monoclinic Co4RhO10H5 (P2_1)
functional: r2SCAN+U+rVV10
volume per atom: 8.1 Å³ per atom

Mn2Fe2O5 (Cmcm)
functional: r²SCAN
volume per atom: 10.1 Å³ per atom

Cs2NpBr6 (Fm-3m)
functional: r2SCAN+rVV10
volume per atom: 36.7 Å³ per atom

trigonal Mn2Be2ZnS5 (P3m1)
functional: r2SCAN+rVV10
volume per atom: 17.8 Å³ per atom

monoclinic V4C2N (C2/c)
functional: r²SCAN
volume per atom: 9.9 Å³ per atom

tetragonal FeCs4SbCl12 (P4/mmm)
functional: r2SCAN+U+rVV10
volume per atom: 29.6 Å³ per atom

orthorhombic barium titanate (C222_1)
functional: r²SCAN
volume per atom: 13.3 Å³ per atom
experimental value: BaTiO3 (R3m): volume = 12.84 Å³/atom (diffraction)

AgMo4O6F14 (P-1)
functional: r²SCAN
volume per atom: 15.4 Å³ per atom

hexagonal KCsS (P6_3mc)
functional: PBE
volume per atom: 36.5 Å³ per atom

trigonal PbGeTe3 (P-31m)
functional: r2SCAN+rVV10
volume per atom: 32.7 Å³ per atom

orthorhombic AlMnTh (Amm2)
functional: r²SCAN
volume per atom: 21.0 Å³ per atom

cubic Ti3SiC (Pm-3m)
functional: r²SCAN
volume per atom: 13.9 Å³ per atom

trigonal lithium niobate
functional: r2SCANh
volume per atom: 10.5 Å³ per atom
experimental value: volume = 10.62 Å³/atom (293 K, diffraction)

rock-salt ScAs (Fm-3m)
functional: r²SCAN
volume per atom: 20.5 Å³ per atom
experimental value: volume = 20.39 Å³/atom (diffraction)

LiBiO2 (Ibam)
functional: r2SCAN+D3
volume per atom: 14.0 Å³ per atom
experimental value: volume = 14.51 Å³/atom (diffraction)

LiOsB (Pnma), no spin
functional: r²SCAN
volume per atom: 11.0 Å³ per atom

orthorhombic NbAgCs2Se4 (Fddd)
functional: r²SCAN
volume per atom: 35.9 Å³ per atom
experimental value: volume = 34.89 Å³/atom (diffraction)

Pd2TeO6 (P312)
functional: HSE06
volume per atom: 11.8 Å³ per atom

Cu3TiS3I (R3m)
functional: PBE
volume per atom: 22.8 Å³ per atom

triclinic VCoO3 (P-1)
functional: r²SCAN
volume per atom: 9.8 Å³ per atom

orthorhombic mercury(II) bromide iodide (P2_12_12_1)
functional: r2SCAN+rVV10
volume per atom: 35.5 Å³ per atom

trigonal Pb15V2S3 (P-3m1)
functional: PBEsol
volume per atom: 26.5 Å³ per atom

triclinic Ti5Ca5Ge2F38 (P-1)
functional: r2SCAN+U
volume per atom: 15.3 Å³ per atom

monoclinic PTeO3F3 (Cc)
functional: r²SCAN
volume per atom: 14.7 Å³ per atom